Computed values

Q: What does GGA-PBEsol give for Hf3ScP4 [P3m1]?
A: The frequency of the lowest Γ-point optical mode (negative values denote imaginary frequencies) is 84.66 cm^-1.

Task: estimate the GGA-PBEsol result for KAuO₂ [Cmcm].
Answer: low-frequency dielectric constant 6.3

Task: estimate the r²SCAN result for Al₆PAs₅ [C222].
Answer: formation enthalpy -0.65 eV/atom

Q: What does rev-vdW-DF2 give for ZrNb [P4/nmm]?
A: The electronic DOS in a window of about ±0.2 eV centered on the Fermi energy is 1.452 states/eV per atom and the average electron speed at the Fermi level is 3.869 10⁵ m/s.

In experiments on MnGa2Se4 (I-4), the ordered moment is 4.8 μB (for Mn, neutron powder diffraction at 4.2 and 3 K).
Q: What does GGA-PBEsol give for defect chalcopyrite MnGa₂Se₄?
A: The largest local spin magnetic moment μ_spin is 4.185 μ_B.

Q: What does MACE-MPA-0 (machine-learned potential) give for Zr₂N [P-3m1]?
A: The formation enthalpy is -1.24 eV/atom.

Task: estimate the GGA-PBEsol result for anatase TiO2 [I41/amd] (+3% shear strain between [001] and [100]) (remark: doubtful: the differences between the cells may be largely numerical noise or rounding).
Answer: frequency of the lowest Γ-point optical mode (negative values denote imaginary frequencies) 134.4 cm^-1

Task: estimate the GGA-PBEsol result for CaGaAlSe₂S₂ [P2₁] (+1.6% isotropic strain within the (010) plane).
Answer: frequency of the lowest Γ-point optical mode (negative values denote imaginary frequencies) 18.11 cm^-1

Q: What does r2SCAN+D3(BJ)-ATM give for Na₃H₂F [I4/mmm]?
A: The calculated band-gap energy is 4.57 eV.

Q: What does r²SCAN give for Sr3PbS4 [Pmmm] (remark: without LO-TO splitting)?
A: The highest phonon wavenumber at q = 0 (without LO–TO splitting) is 242 cm^-1.

Q: What does vdW-DF-cx give for Sr2PI [P-3m1]?
A: The average volume per atom is 34.0 Å^3/atom.

Task: estimate the SCAN result for HfAuAl [P-6m2] (remark: doubtful: it includes the strain energy of another functional's geometry).
Answer: formation enthalpy -0.75 eV/atom

Task: estimate the GAM result for NaSr₂InI₆ [R3] (remark: doubtful: it includes the strain energy of another functional's geometry).
Answer: formation enthalpy -1.37 eV/atom

Task: estimate the HSE06 result for BaTiP₂ [R-3m].
Answer: electronic DOS in a window of about ±0.2 eV centered on the Fermi energy 0.144 states/eV per atom, G_VRH 42.92 GPa, E_VRH 108.3 GPa, elastic stiffness constant C11 119.8 GPa, elastic stiffness constant C12 39.08 GPa and elastic stiffness constant C13 54.70 GPa

Task: estimate the r²SCAN result for Ta₂Nb₇ [C2/m] (-2% isotropic strain within the (100) plane).
Answer: maximum first-shell bond length around niobium 3.345 Å and relative change in the (100) interplanar spacing 2.987 %

Task: estimate the LDA result for delafossite AgInO₂ (uniaxial [1-100] strain of +1.2%).
Answer: frequency of the lowest Γ-point optical mode (negative values denote imaginary frequencies) 78.27 cm^-1